Calculated properties

NaHSe in I4mm | vdW-DF2 | calculated direct gap E_g,dir 1.796 eV
rutile MgF₂ in P4₂/mnm, No. 136, initial structure: rutile | HSE06 | calculated direct gap E_g,dir 9.518 eV [measured: band gap = 12.4 eV (reflectance)]
Zn₃Be₂S₄Se in I-4m2, No. 119, sheared by +1.2% between the [100] and [001] axes | r²SCAN0 | calculated direct gap E_g,dir 4.891 eV
scandium yttrium gallium nitride ScY₂Ga₂N₅ in R3m, No. 160, at the lattice parameters of ScIn₂Ga₂N₅ | r²SCAN | calculated direct gap E_g,dir 2.163 eV
barium calcium sulfide BaCa₂S₃ in Immm, No. 71 | GW (G0W0 from PBEsol) | calculated direct gap E_g,dir 3.335 eV
HgO in P3221, +2.4% uniaxial strain along [0001], other dimensions held | HSE06+D3 (remark: doubtful: two programs disagree under rVV10) | calculated direct gap E_g,dir 2.876 eV
ordered Rb₂Se₀.₅Te₀.₅ in P4/mmm, No. 123, at the lattice parameters of K₄SeTe | evGW@r²SCAN | calculated direct gap E_g,dir 4.224 eV
LiHfIrSn in F-43m | vdW-DF-cx | calculated direct gap E_g,dir 2.221 eV